Simulation summary

* TiAl2 in P6/mmm, hexagonal: GGA-PBEsol energy of formation -0.31 eV per atom
* Ag3Ga in Pm-3m, cubic: GGA-PBEsol density of states within about 0.2 eV of the Fermi level 0.309 states/eV per atom, mean Fermi velocity 11.46 10⁵ m/s
* Mo3WO12 in Cm, monoclinic, under biaxial strain of -1.2% in the (001) plane: r²SCAN volume 14.0 Å³ per atom
* NiAuSn in I4/mmm: HSE lowest optical phonon at the zone centre (negative if imaginary) 60.91 cm⁻¹
* AgZnVSO3 in P1, triclinic: GGA-PBEsol lattice constant a 4.985 Å, lattice constant b 5.258 Å, density 4.393 g/cm³, mean distance to the nearest neighbour 1.906 Å
* Ti2Al in P-62m: PET-OMat-S (machine-learned potential) volume 16.9 Å³ per atom
* LiInC in F-43m, cubic: PBEsol+D3(BJ) (remark: doubtful: the gap is so narrow that the bands may be inverted) mean electron mass 0.04 electron masses
* Co2Fe3 in C2/m, monoclinic, under biaxial strain of +1.2% in the (001) plane: PET-OMat-S (machine-learned potential) energy relative to the unstrained cell 3.653 meV/atom, mean in-plane stress, positive in tension 4.191 GPa
* NaAg3HfS4 in P-43m, cubic: GGA-PBEsol bulk modulus 39 GPa
* Th3S3H3IBr2 in Cm, monoclinic: rVV10 (remark: doubtful) mean electron mass 1.57 electron masses
* Mg3HgTe4 in P-43m, cubic, external pressure of 2 GPa: B1WC volume 31.8 Å³ per atom
* ZrIn2Ga in I4/mmm, tetragonal: PET-OMAD-S (machine-learned potential) volume 20.1 Å³ per atom
* hexagonal VB2, under uniaxial strain of +3% in the [0001] direction: N12 (remark: without LO-TO splitting) top optical phonon 940 cm⁻¹
* MgHgZn2S4 in I-42m, tetragonal: r²SCAN lowest optical phonon at the zone centre (negative if imaginary) 52.61 cm⁻¹, mean electronic relative permittivity 5.516, long-wavelength refractive index (mean over directions) 2.349, birefringence (extraordinary less ordinary index) 0.018
* Bi2Te2Se in Immm, orthorhombic: r²SCAN (remark: without LO-TO splitting) top optical phonon 134 cm⁻¹ [measured: Bi2Te2Se (R-3m): highest zone-centre phonon 157.7 cm⁻¹ (8 K, Raman scattering)]
* MnCo2Pd in P4mm: GGA-PBEsol (remark: without LO-TO splitting) top optical phonon 267 cm⁻¹
* V2CGe in R-3m, rhombohedral: r²SCAN energy of formation -0.47 eV per atom
* MgLaPtAu in R3m, rhombohedral: r2SCAN+SOC energy of formation -0.93 eV per atom
* TiAuZnAl in F-43m: HSE elastic constant C44 41.45 GPa, Poisson's ratio (Hill average) 0.432
* MgZn3S3Te in Pmn2_1, orthorhombic: r²SCAN calculated smallest direct gap 2.716 eV
* BeZnTeS in Cm, monoclinic: WC (remark: doubtful: it includes the strain energy of another functional's geometry) energy of mixing from BeZnS2 and BeZnTe2 in the Cm structure 57.19 meV/atom
* NiO in R-3m, rhombohedral, under uniaxial strain of -1% in the [1-100] direction: HSE net moment 0.00 μB per atom
* GaScAl3N5 in P1, triclinic: LDA mean electron mass 0.71 electron masses
* Nb3RuMo4 in P4/mmm, tetragonal: optB86b-vdW density of states within about 0.2 eV of the Fermi level 0.980 states/eV per atom